How well do first-principles methods describe CsC4O2N2H3S (C2/m)?

### Volume
| source | value | notes |
|---|---|---|
| r2SCAN | 14.12 Å³/atom | calculated |
| expt. | 13.75 Å³/atom | 300 K, diffraction |